Computed values

| crystal | space group | functional | remark | heat of formation [eV/atom] | measured |
|---|---|---|---|---|---|
| Li4SiCPN3 | Amm2 | vdW-DF-cx | - | -0.4 | - |
| CrB-type nickel monoboride | - | BLYP | doubtful: it includes the strain energy of another functional's geometry | -0.1 | formation enthalpy -46 kJ/mol (quoted from thermochemical reference data) |